Simulation summary

Formula, Symmetry, Theory, Result, experimental value
N4OSc5, No. 71, r2SCAN, reflectance (450 nm) 20 %; reflectance (550 nm) 10 %; reflectance (633 nm) 3 %; reflectance (650 nm) 2 %, -
Ca2Mg3Ni2, C2/m, r2SCAN, volume 21 Å³/atom, -
B3H12KN2, No. 63, r2SCAN, volume 10 Å³/atom, "volume = 9.32 Å³/atom (298 K, diffraction)"
NaPH2Se2, C2/m, r2SCAN+rVV10, volume 20 Å³/atom, -
AlS, C2/m, r2SCAN+SOC, r2SCAN gap with the coupling 2.05 eV, -
Bi2MnPd9, No. 123, r2SCAN, quadrupole coupling size (Bi) 34.1 MHz; highest NQR line (Bi) 5.69 MHz, -
Ni3Zn22, No. 12, r2SCAN, states at the Fermi level 0.16 per eV per atom, -
BaP2Pd2Y, No. 164, r2SCAN, shear modulus 41.5 GPa; Young's modulus 108 GPa; Poisson ratio 0.31; density 6.45 g/cm³; hydrostatic bulk modulus 91.4 GPa; universal anisotropy index 0.29, -
Ag2F6Pd, No. 162, r2SCAN, distance to the next valence band 0.00 eV, -
CaIn3, I4/mmm, r2SCAN, "electrons per atom (filled shells, In 5s) 1.3; band centre from the Fermi level (filled shells, In 5s) -4.93 eV; electrons per atom (filled shells, In 5p) 2.1; band centre from the Fermi level (filled shells, In 5p) -2.65 eV", -
iron(II) hydrazinium sulfate, No. 2, r2SCAN+U+rVV10, field gradient Vzz (Fe) 20.9 ×10²¹ V/m²; field gradient's asymmetry (Fe) 0.31; field gradient Vzz (S) 0.77 ×10²¹ V/m²; field gradient's asymmetry (S) 0.69; quadrupole coupling size (S) 1.30 MHz; highest NQR line (S) 0.699 MHz, -
Al5PtRhSr, No. 44, r2SCAN, reflectance (450 nm) 48 %; reflectance (550 nm) 50 %; reflectance (633 nm) 62 %; reflectance (650 nm) 64 %, -